Computed values

| compound | symmetry | case | functional | theoretical band gap [eV] | expt. |
|---|---|---|---|---|---|
| TiHf2N3 | R32 | - | MS2 | 0.00 | - |
| gold(I) bromide (AuBr) | P4_2/ncm | 2D form, 1 layer | LDA | 1.91 | - |
| TiZrHf2S8 | - | 2D form | HSE06 | 1.66 | - |
| h-magnesium oxide(11-20) slab | P6_3/mmc | 7.0 Å film | PBEsol | 3.04 | bulk MgO (Fm-3m): band gap 7.7 eV (direct, optical) |
| Na2Bi2S3Te | Cm | - | PBE0@PBE | 2.34 | - |
| beta-germanium nitride(0001) slab | - | 4.6 Å film | HSE06@PBE | 1.55 | - |
| copper iron selenide (CuFeSe2) | P3m1 | (11-20) face, 3.9 Å film | PBEsol | 0.00 | - |
| Al2AsSb | P-4m2 | - | PBEsol | 0.64 | - |
| AlGa2Sb3 | P3m1 | - | HSE06@PBE | 1.06 | - |
| Sb2SeTe2 | R3m | 2D form, 1 layer | PBE+D3 | 0.86 | bulk Sb2SeTe2 (R-3m): band gap 0.34 eV (296 K, optical transmission) |
| Zn2Mg2Si4P3N5 | P1 | - | PBE | 1.78 | - |
| δ-iron selenide | - | - | PBE | 0.00 | - |